formula; space group; case; theory; remark; calculated smallest direct gap [eV]; observed
MgCd2Zn3O6; #156; -; PBE; doubtful: the gap is so narrow that the bands may be crossed or inverted; 0.140; -
cubic perovskite caesium lead bromide; -; -; LDA; -; 1.622; -
LiAuRe2O8; #82; -; LDA+U; -; 1.220; -
BaSrTi2O6; Fm-3m; +4.5% biaxial strain in the (001) plane; PBE0; -; 3.680; BaSrTi2O6 (alloy, Pm-3m): smallest direct gap 3.96 eV (film, optical transmittance)
B3PSb2; #119; -; r2SCAN; -; 0.439; -
ordered W0.5Mo0.5Te2; #187; at a pressure of 1 GPa; LDA; -; 1.036; -
cubic perovskite magnesium titanium trioxide; -; -; HSE06; -; 3.644; MgTiO3 (R-3): band gap 3.7 eV (298 K)
CsKTeCl6; F-43m; +1% uniaxial strain along [110]; HSE06@PBE; -; 3.660; -
K2LiAs; P63/mmc; -; LAK; -; 1.123; -
ε-molybdic anhydride; -; -; PBE0@PBE; -; 4.961; MoO3 (orthorhombic alpha-MoO3, Pnma): smallest direct gap 3.2 eV (nanostructure, diffuse reflectance spectroscopy)
KBe2BO3F2; #167; uniaxial ε_[0001] = +2.4%, ε⊥ = 0; LDA; -; 5.765; unstrained KBe2BO3F2 (R32): optical gap 8.43 eV (UV absorption edge)
SnSi5C6; #8; -2% isotropic strain within the (001) plane; GFN1-xTB (tight binding); -; 2.059; -